Computed values

SevenNet-l3i5 (machine-learned potential) predicts that Ti2NbMoCo4Al4 in Cm has a cell volume per atom of 14 Å³ per atom.

DFT-PBEsol predicts that FePt6Cd in P4/mmm, no. 123 has a formation enthalpy of -0.2 eV per atom.

evGW@r2SCAN gives ScSF in Pmmn a calculated energy gap of 4.6 eV.

sX-LDA predicts that Li2CdSn in F-43m, no. 216 has a cell volume per atom of 19 Å³ per atom.

DFT-r2SCAN gives BaPtSi3 in I4mm, no. 107 (-1.5% equibiaxial strain in (001)) a cell volume per atom of 19 Å³ per atom.

DFT-PBEsol predicts that chromium titanium aluminum carbide in P63/mmc, no. 194 has a cell volume per atom of 11 Å³ per atom.

BEEF-vdW gives Bi2Se5 in C2/m, no. 12 (remark: doubtful: it includes the strain energy of another functional's geometry) a formation enthalpy of -0.1 eV per atom.

CHGNet 0.3.0+D3(BJ) (machine-learned potential) gives InGaSSe in R3m, no. 160 (biaxially strained by +1.6% in the (0001) plane, cell otherwise fixed) an energy relative to the unstrained structure of 2.610 meV per atom and an average in-plane stress (σxx + σyy)/2 (tensile > 0) of 1.073 GPa.

DFT-r2SCAN predicts that PtCuAl in Imma, no. 74 (2.5 GPa) has a mean density of states in a window of roughly ±0.2 eV centred on EF of 0.362 states/eV per atom.

DSH gives C10H6O2 in P-1, no. 2 a calculated energy gap of 5.3 eV.

DFT-r2SCAN gives Nb2MnPt9 in P4/mmm, no. 123 a mean density of states in a window of roughly ±0.4 eV centred on EF of 0.488 states/eV per atom, a near-EF spin polarization of 0.64 % and a maximum spin magnetic moment on a single atom of 4.221 Bohr magnetons.

HSE12s gives SrAu3 in R-3m, no. 166 a calculated energy gap of 0.0 eV.

DFT (LDA) gives Cu6Pb in R-3m, no. 166 a cell volume per atom of 13 Å³ per atom.

DFT (LDA) predicts that L12 Fe3Ge (all spins aligned parallel) has a mean density of states in a window of roughly ±0.2 eV centred on EF of 0.870 states/eV per atom, a Fermi velocity averaged over the Fermi surface of 2.186 10⁵ m/s, a near-EF spin polarization of -67.75 % and a maximum spin magnetic moment on a single atom of 2.088 Bohr magnetons. In the lab, Fe3Ge (Pm-3m) shows an ordered moment of 2.2 μB (for Fe, by magnetisation measurements).

DFT-HSE06 predicts that YLuCd2P2O2 in P2/m, no. 10 (constrained to the YLuZn2P2O2 lattice) has a calculated energy gap of 1.4 eV.

DFT-HSE06 gives C54 TiGe2 in Fddd (+3% uniaxial strain along [100]) a mean density of states in a window of roughly ±0.2 eV centred on EF of 0.272 states/eV per atom, an energy relative to the unstrained structure of 8.648 meV per atom and a uniaxial stress (tension positive) of 5.852 GPa.

PET-MAD-S 1.6 (machine-learned potential) gives vacancy-ordered double perovskite Rb2SeBr6 in Fm-3m, no. 225 a longitudinal sound velocity vl (polycrystalline) of 2.281 km s⁻¹, an isotropic aggregate VS of 1.221 km s⁻¹ and a Debye temperature derived from elastic moduli of 125.9 K.

DFT-PBEsol predicts that SrRu2O6 in P-31m, no. 162 has an isotropic shear modulus μ (Hill approximation) of 38.47 GPa, a Young's modulus (Voigt–Reuss–Hill average) of 102.4 GPa, an elastic stiffness constant C11 of 220.6 GPa, an elastic stiffness constant C12 of 139.1 GPa, an elastic stiffness constant C13 of 60.41 GPa and an elastic stiffness constant C33 of 90.85 GPa.

PBEsol+SOC predicts that dicobalt boride in I4/mcm, no. 140 (uniaxial strain ∥ [110]: +1%) has a calculated energy gap of 0.0 eV. When unstrained Co2B (I4/mcm) is measured, the band gap is 0 eV (a metal, no gap).

PET-OMat-S (machine-learned potential) gives ordered PuIn0.5Ga0.5 in P4/mmm, no. 123 an elastic stiffness constant C11 of 76.68 GPa, an elastic stiffness constant C12 of 28.54 GPa, an elastic stiffness constant C13 of 38.87 GPa, an elastic stiffness constant C33 of 99.09 GPa and an elastic stiffness constant C44 of 55.87 GPa.

HSE06+D3(BJ) predicts that C4H9Cl2F3O3PTeSb in P21/c, no. 14 has a cell volume per atom of 13 Å³ per atom.

CAM-B3LYP gives PbTiSe3 in Amm2, no. 38 a calculated energy gap of 3.3 eV.

DFT (LDA) predicts that KTiTe2 in R3m, no. 160 (constrained to the KZrTe2 lattice) has a mean density of states in a window of roughly ±0.2 eV centred on EF of 0.721 states/eV per atom, a Fermi velocity averaged over the Fermi surface of 2.242 10⁵ m/s, a near-EF spin polarization of 16.29 % and a maximum spin magnetic moment on a single atom of 0.366 Bohr magnetons.

DFT-r2SCAN predicts that Pd2CuGa in P4/mmm has a formation enthalpy of -0.5 eV per atom.